lanthanum calcium oxoborate in Cm
functional: r2SCAN+D3
average volume per atom: 12.8 Å^3/atom
experimental value: volume = 13.01 Å³/atom (diffraction)